Computed values

According to DFT (PBEsol), cadmium sulfide (Cd4S3) (No. 166) has a mean atomic volume of 20.7 Å³/atom.
At the DFT (PBEsol) level, ScAuSn intermetallic (No. 189) shows a mean atomic volume of 20.6 Å³/atom. Experiment gives ScAuSn (F-43m) a volume of 22.04 Å³/atom (diffraction).